* BaCuSn2 (space group Cmcm): r2SCAN meta-GGA atomic volume 27.4 Å3/atom
* SrFe2Ge2 (space group C2/m): r2SCAN meta-GGA atomic volume 18.7 Å3/atom
* TmCd2 (space group P6/mmm): r2SCAN meta-GGA atomic volume 23.4 Å3/atom; vs experiment: TmCd2 (P-3m1): volume 23.46 Å³/atom (diffraction)
* Ni3RhPt2 (space group P4/mmm): r2SCAN meta-GGA atomic volume 12.9 Å3/atom
* C16H24B2P2 (space group P-1, No. 2): r2SCAN+rVV10 atomic volume 9.3 Å3/atom; vs experiment: volume 9.55 Å³/atom (99 K, diffraction)
* Co1 Cs1 I1 O6 (space group P312, No. 149): r2SCAN meta-GGA atomic volume 16.4 Å3/atom
* Ra2OCl2 (space group Ibam): r2SCAN+rVV10 atomic volume 30.8 Å3/atom
* CaBi2ZrO6 (space group R3): r2SCAN meta-GGA atomic volume 15.1 Å3/atom